DFT results

Formula	Symmetry	Case	Method	Remark	Theoretical band gap [eV]	expt.
antiperovskite Mg₃NBi	-	-	DSH	-	1.09	-
Ta₃Pd₂Zn	P4mm, No. 99	at the lattice parameters of Zr₃Pd₂Zn	HSE06	-	0.00	-
Rb₂TaSBr₅	I4mm, No. 107	-	DD-r2SCANH	-	3.99	-
platinum disulphide	P6₃mc, No. 186	under biaxial strain of +0.8% in the (0001) plane	HSE06+D3(BJ)	-	1.41	unstrained PtS2 (P-3m1): band gap 0.7 eV (powder, quoted from Hulliger)
Co₆ZnGaGe₄	P6/mmm, No. 191	-	HSE12s	doubtful: the cell isn't fully relaxed	0.00	-
Li₂AgCl₃	Immm, No. 71	-	HSE06	-	4.10	-
KNiF₂Cl₂	P4/mmm, No. 123	-	r2SCAN-L	-	0.00	-
Li₂CdSiSe₂STe	Cm, No. 8	under biaxial strain of +1.6% in the (001) plane	DD-r2SCANH	-	2.91	-
sodium azide	R-3m, No. 166	initial space group R3m	Hartree-Fock	-	12.34	-
Ti₅Cu	P4/mmm, No. 123	-	HSE12s	-	0.00	-
TiSi₂C₃	I-4m2, No. 119	-	WC	-	0.75	-
ordered Mg₀.₆Zn₀.₄O	R-3m, No. 166	under biaxial strain of +0.8% in the (0001) plane	r2SCAN	-	3.58	-
YZrInGa	P4mm, No. 99	-	HSE06	-	0.00	-
Sr₂ScAlO₆	Fm-3m, No. 225	-	PBEsol	-	0.00	-
La₂PtAu	Amm2, No. 38	-	r2SCAN	-	0.00	-
alpha′-Ag3In	Pm-3m	-	PBEsol+SOC	-	0.00	-